Calculated properties

With PBEsol, we obtain for ScGaAl2N4 (Cmmm) (-1.2% uniaxial strain along [100]) a calculated E$_{g}$^dir of 2.260 eV. With r²SCAN+rVV10, we obtain for B2 MnPd (Pm-3m) (remark: not the ground state; doubtful) an average Fermi velocity of 5.438 10⁵ m/s. Calculations on orthorhombic Si2 Ta1 Ti1 (Amm2) with HSE06 yield a polycrystalline transverse sound velocity of 3.596 km/s and a Debye temperature derived from elastic moduli of 485.4 K. Calculations on Al4PNSb2 (P-4m2) with MS2 yield a density of states N(E) averaged over approximately E$_{F}$ ± 0.2 eV of 0.080 states/eV per atom. With HSE06+D3(BJ), we obtain for trigonal Se6 Sn1 Ta1 Ti1 (P3m1) (on the lattice of HfTaSnSe6) a calculated band gap E$_{g}$ of 0.0 eV. With LDA, we obtain for rhombohedral I3 Sc1 (R$\bar{3}$) (+1.5% biaxial strain in the (0001) plane) an average volume per atom of 36 Å3/atom. With HSE06, we obtain for tetragonal Cu1 Hf1 Ta1 Zr1 (I4/mmm) a ΔH$_{f}$ of 0.1 eV atom⁻¹. Calculations on cubic Fe2 In1 Mn1 (Fm$\bar{3}$m) with r²SCAN yield a density of states N(E) averaged over approximately E$_{F}$ ± 0.2 eV of 0.846 states/eV per atom, an average Fermi velocity of 2.974 10⁵ m/s, a spin polarisation of the electronic states near the Fermi level of -34.95 % and a largest atomic spin magnetic moment of 4.082 Bohr magnetons. Calculations on tetragonal Co1 Ta2 (I4/mcm) with HSE06 yield a density of states N(E) averaged over approximately E$_{F}$ ± 0.2 eV of 0.652 states/eV per atom. Calculations on tetragonal Ca2 O1 Te1 (P4/mmm) with LDA (remark: doubtful: it includes the strain energy of another functional's geometry) yield an excess enthalpy over a mechanical mixture of Fm$\bar{3}$m CaO and Fm$\bar{3}$m CaTe of 722.5 meV per atom. Calculations on tetragonal Ni4 Ta1 (I4/m) with r²SCAN yield an average volume per atom of 12 Å3/atom. With PBEsol, we obtain for LuAlSi (Cmcm) an average volume per atom of 18 Å3/atom. Calculations on monoclinic Pb3 S2 Se1 (C2/c) with HSE06 (remark: doubtful) yield a CBM effective mass of 0.16 m₀. With DD-RSH-CAM, we obtain for hexagonal O4 Si1 Ti1 (P6$_{3}$mc) a calculated E$_{g}$^dir of 8.985 eV. With r²SCAN+rVV10, we obtain for orthorhombic Si2 Te1 (Cmcm) (at 2 GPa) a cell parameter a of 3.933 Å, a length of lattice vector b of 19.75 Å, a lattice parameter c of 3.809 Å, a density of 4.125 g/cm^3, an average nearest-neighbour interatomic distance of 2.402 Å and a shortest Te nearest-neighbour distance of 2.515 Å. Calculations on tetragonal H4 Pt1 Sr2 (I4/mmm) (-1% biaxial strain in the (001) plane) with optB88-vdW yield a calculated band gap E$_{g}$ of 1.1 eV. With r²SCAN, we obtain for tetragonal Co1 Mn2 Ni1 (P4/mmm) a density of 7.894 g/cm^3, an average nearest-neighbour interatomic distance of 2.496 Å, a Ni–neighbour distance averaged over the 8 closest atoms of 2.496 Å and a Co–neighbour distance averaged over the 8 closest atoms of 2.496 Å. With HLE17, we obtain for tetragonal Cs1 Mn1 O4 Rb2 (I$\bar{4}$) a largest atomic spin magnetic moment of 1.770 Bohr magnetons. Calculations on monoclinic Ca1 Ga2 O4 (P2$_{1}$) with PBEsol yield a ΔH$_{f}$ of -2.3 eV atom⁻¹. With WC, we obtain for tetragonal Pt1 V1 (P4/nmm) an average volume per atom of 14 Å3/atom. When Pt1 V1 (P4/mmm) is measured, the volume is 14.08 Å³/atom (diffraction). Calculations on orthorhombic B4 Cr3 (Immm) with SevenNet-l3i5 (machine-learned potential) yield a frequency of the lowest Γ-point optical mode (negative values denote imaginary frequencies) of 152.8 cm⁻¹. With BLYP, we obtain for cubic Co1 Cu7 (Fm$\bar{3}$m) (remark: not the ground state; doubtful: it includes the strain energy of another functional's geometry) a ΔH$_{f}$ of 0.1 eV atom⁻¹. Calculations on V2PtSi2 (Immm) with HISS yield a density of states N(E) averaged over approximately E$_{F}$ ± 0.2 eV of 0.173 states/eV per atom. With r²SCAN+D3(BJ), we obtain for Sb4S5 (P21) (at 3 GPa) a cell parameter a of 6.621 Å, a length of lattice vector b of 11.51 Å, a lattice parameter c of 6.532 Å, a density of 4.749 g/cm^3, an average nearest-neighbour interatomic distance of 2.436 Å and a shortest Sb nearest-neighbour distance of 2.418 Å. Calculations on tetragonal As1 Ca2 Cs2 P1 (P4mm) with PET-OMAD-S (machine-learned potential) yield a ΔH$_{f}$ of -0.9 eV atom⁻¹. Calculations on trigonal Ge4 Se1 Sn2 Te5 (P3m1) with PET-MAD-S 1.6 (machine-learned potential) (remark: without LO-TO splitting) yield a highest Γ-point phonon frequency of 182 cm⁻¹. Calculations on CoNiCu (I4mm) with HSE06 yield a calculated band gap E$_{g}$ of 0.0 eV. With r²SCAN, we obtain for tetragonal Ag1 Mo1 Ru1 (I4mm) a density of states N(E) averaged over approximately E$_{F}$ ± 0.2 eV of 0.742 states/eV per atom and an average Fermi velocity of 4.176 10⁵ m/s. Calculations on ScCuSnS3 (P21/m) with r²SCAN yield a hole effective mass m$_{h}$* harmonically averaged over directions of 0.615 m₀, a modulus of rigidity (Hill average) of 26.71 GPa, a Hill-averaged Young's modulus of 67.89 GPa, a Poisson's ratio (Voigt–Reuss–Hill average) of 0.271 and a v$_{L}$ (polycrystal) of 4.365 km/s. Calculations on RuCuP (F-43m) (on the lattice of RuPdP) with HSE12 yield a calculated band gap E$_{g}$ of 0.0 eV. Calculations on WMoPt2 (P4/mmm) (on the lattice of WMoRh2) with r²SCAN yield a frequency of the lowest Γ-point optical mode (negative values denote imaginary frequencies) of 107.1 cm⁻¹. With rVV10, we obtain for monoclinic Hf1 Se3 (P2$_{1}$/m) an average volume per atom of 24 Å3/atom.